PBE gives Li$_{4}$Cl$_{3}$Br (space group R-3m, rhombohedral) (pressurized to 2 GPa) a lattice parameter a of 3.642 Å, a c-axis length of 35.63 Å, a ρ$_{calc}$ of 2.604 g/cm³, a mean nearest-neighbor separation of 2.562 Å, a shortest Li nearest-neighbour distance of 2.549 Å and a longest center-to-vertex distance in the Li coordination polyhedron of 2.650 Å.

PET-MAD-S 1.6 (machine-learned potential) gives GeSi4C5 (space group I-4) an E$_{f}$ of -0.20 eV per atom.

SevenNet-l3i5+D3(BJ) (machine-learned potential) gives In$_{2}$Ga$_{3}$SbAs$_{4}$ (space group R3m, rhombohedral) a single-crystal elastic constant C44 of 19.26 GPa, a Poisson's ratio (Voigt–Reuss–Hill average) of 0.327, a H$_{V}$ (empirical estimate) of 3.303 GPa, a polycrystalline P-wave velocity of 3.960 km/s, a transverse acoustic velocity v$_{T}$ in polycrystalline form of 2.009 km/s and an elastic-constant Debye temperature T$_{D}$ of 225.3 K.

LDA predicts that HfMoN$_{2}$ (space group P-3m1, trigonal) has a ⟨v$_{F}$⟩ of 3.765 10⁵ m/s.

PBE gives NaLiCu$_{2}$Te$_{2}$ (space group P-3m1, trigonal) an E$_{f}$ of -0.51 eV per atom.

HSE06@PBE predicts that MoSeTe (space group P-6m2, hexagonal) has a computed E$_{g}$^dir of 1.067 eV.

SevenNet-l3i5 (machine-learned potential) gives In$_{2}$GaAs$_{3}$ (space group Imm2, orthorhombic) (biaxially strained by +2% in the (001) plane) a mean atomic volume of 28.2 Å³/atom.

PET-OMat-S (machine-learned potential) gives Heusler Ni$_{2}$MnGe a lowest zone-center optical phonon frequency (negative if imaginary) of 138.2 1/cm.

r²SCAN gives CsK$_{2}$CrO$_{3}$ (space group Cmcm, orthorhombic) a net magnetic moment μ of 0.00 Bohr magnetons per atom.

SCAN gives HfGeSiO$_{6}$ (space group P2, monoclinic) (remark: doubtful) a direction-averaged hole mass m$_{h}$ (harmonic mean) of 2.586 m₀.

PBEsol gives Pd a mean atomic volume of 14.5 Å³/atom. As measured, Pd (Fm-3m) has a volume of 14.71 Å³/atom (diffraction).

rSCAN gives CoZnTe$_{2}$ (space group P-3m1, trigonal) (ε_[11-20] = +0.75%, uniaxial) an electronic density of states near the Fermi level (within about 0.2 eV) of 0.717 states/eV per atom and a ⟨v$_{F}$⟩ of 4.193 10⁵ m/s.

PBE predicts that CoCO$_{3}$ (space group R-3c, rhombohedral) has a mean atomic volume of 9.5 Å³/atom. Experiment gives it a volume of 9.37 Å³/atom (diffraction).

PBEsol gives Ag$_{3}$SBr (space group R3, rhombohedral) a mean atomic volume of 21.1 Å³/atom.

SevenNet-l3i5 (machine-learned potential) gives Ca$_{5}$Zn$_{2}$O$_{7}$ (space group C2/m, monoclinic) (remark: without LO-TO splitting) an ω$_{max}$(Γ) of 472 1/cm.

PBEsol predicts that GaAlNP (space group P3m1, trigonal) has a lattice parameter a of 3.460 Å, a c-axis length of 5.801 Å, a ρ$_{calc}$ of 3.911 g/cm³ and a mean nearest-neighbor separation of 2.058 Å.